DFT results

Compound & Symmetry & Case & experiment & Functional & Remark & Volume [Å³/atom] \\
\hline
C$_4$H$_5$N$_3$O$_2$ & P1 & - & volume 9.69 Å³/atom (105 K, diffraction) & r2SCAN+D3(BJ) & - & 9.3 \\
BaZrN$_2$ & P4/nmm & uniaxially strained by +3% along [001] & - & DFT-PBEsol & - & 18.0 \\
Sr2Pd3AgBi4 & P-4m2 & - & - & mBEEF & - & 25.8 \\
CuAg3Cd2Ge2S4Se4 & C2 & - & - & DFT-HSE06 & - & 24.1 \\
CaSn$_2$S$_3$ & P$\bar{3}$m1 & under 3 GPa & - & DFT-HSE06 & - & 23.3 \\
InScN2 & P3m1 & - & - & DFT-r2SCAN & - & 14.1 \\
Sn$_7$Ge$_4$C & P3m1 & - & - & PET-OMat-S (machine-learned potential) & - & 29.2 \\
ZrTi2GeO8 & Cm & at 10 GPa & - & DFT-PBEsol & - & 11.3 \\
CAuClSe & Cmcm & -1.5% biaxial strain in the (010) plane & - & SevenNet-0+D3(BJ) (machine-learned potential) & doubtful: it relaxed to a cell whose proportions differ from the given one's by over 8% & 31.0 \\
NiCu & C2 & - & - & WC & - & 10.8 \\
NbZr$_3$SnO$_{10}$ & R3m & - & - & DFT-r2SCAN & - & 10.9 \\
WMoIrCu & Pmm2 & under 10 GPa & - & PET-OMat-S (machine-learned potential) & - & 14.0 \\